How well do first-principles methods describe antifluorite Li6CoO4?

Lattice constant a
- calculated, HSE06 hybrid DFT: 6.496 Å
- calculated, DFT (PBE): 6.549 Å
- expt.: 6.536 Å
- expt.: 6.539 Å (powder X-ray diffraction)

Lattice constant c
- calculated, HSE06 hybrid DFT: 4.615 Å
- calculated, DFT (PBE): 4.667 Å
- expt.: 4.654 Å
- expt.: 4.648 Å (powder X-ray diffraction)